When lanthanum metaborate (No. 15) is calculated with DFT (r2SCAN), the STH binding energy is 0.63 eV and the energy of the self-trapped hole level above the valence band maximum is 1.91 eV.

We ran RPBE on a CaY7Si8Te24(0001) slab (No. 146) (remark: relaxed again to a c axis 14% longer than its try's) and found that its *CO adsorption energy ΔE from RPBE is -0.01 eV, its *COOH adsorption energy ΔE from RPBE is -0.17 eV and its ΔE_CO* − ΔE_COOH* calculated with RPBE is 0.16 eV.

We ran the study of adsorption in BEEF-vdW (on RPBE's structures) on the (001) surface of Nb2Ni3Pd3 (P21/m) (slab: large) and found that its BEEF-vdW error estimate for E_ads(C) is 0.29 eV, its BEEF-vdW error estimate for E_ads(O) is 0.15 eV and its BEEF-vdW ensemble uncertainty in the adsorption energy difference between C and O is 0.37 eV.

When the (0001) surface of CoNi2 (P-3m1) (slab: large) is calculated with BEEF-vdW, on RPBE's structures, the E_ads(O) from BEEF-vdW is 0.36 eV.

When BaLaZr3Os2SnS (No. 129) is calculated with DFT (PBEsol), the bulk modulus is 86 GPa.

We ran DFT (r2SCAN) on YCuMgS3 (No. 62) and found that its shear modulus μ is 34 GPa and its elastic modulus is 89 GPa.

When CsCo24Ge26 (No. 6) is calculated with DFT (r2SCAN) (remark: the magnetic order is undecided), the total magnetic moment per atom is 0.06 μB per atom.

When NaSrWReO8 (No. 82) (ion: Mn2+) is calculated with a hybrid's calculation of manganese's light (HSE06 ΔSCF on r2SCAN+U's structure, scaled to measurement), the luminescence energy of divalent manganese is 2.47 eV.

We ran DFT (r2SCAN) on Ba2RuO3 (No. 71) and found that its elongation of the Wulff polyhedron is 1.01, its flatness of the equilibrium crystal habit is 1.18, its percentage area of the main crystallographic form in the equilibrium habit is 54 %, its weighted surface energy γ̄ (Wulff shape) is 0.62 J m⁻² and its nanoparticle formation energy (size 5 nm) is -2.074 eV per atom.

When Mg6ZnAlSbTe7 (No. 28) is calculated with hybrid DFT (HSE06), the calculated band gap E_g is 2.62 eV.

We ran r2SCAN+rVV10 on a TlHo3(AsO4)4(010) slab (No. 59) (remark: 4f levels left out) and found that its ionisation energy I at the semilocal level is 8.28 eV and its E_vac − E_CBM (semilocal DFT) is 5.29 eV.

When Mg27Te16Se7S4 (No. 216) is calculated with r2SCAN+rVV10, the volumetric mass density is 4.47 g/cm³, the energy relative to competing phases is 72 meV/atom and the cohesive energy (E_coh) is 3.40 eV per atom.